Computed values

formula; symmetry; case; experiment; method; volume [Å³/atom]
WCr7; P2/m; -; -; PET-OMat-S (machine-learned potential); 12.3
Pb3ZrPtSe7; I4mm; -; -; DFT (PBEsol); 26.8
Sr2ScNbO6; Amm2; +1.5% (010) biaxial strain; -; DFT (PBEsol); 13.5
LaAgCu; P-6m2; -; -; PET-OMat-S (machine-learned potential); 23.0
CeAgCuGe2; I-4m2; -1% (001) biaxial strain; -; PET-OMat-S (machine-learned potential); 19.0
ScAlO3; R3c; -1.6% biaxial strain in the (0001) plane; unstrained ScAlO3 (Pnma): volume = 9.30 Å³/atom (283 K, diffraction); rigid-ion Morse (force field); 9.8
TiO2; P6222; -; TiO2 (P42/mnm): volume = 10.41 Å³/atom (diffraction); Buckingham (force field); 21.4
CoNi2Si6; Immm; -1% biaxial strain in the (001) plane; -; GFN1-xTB (tight binding); 14.3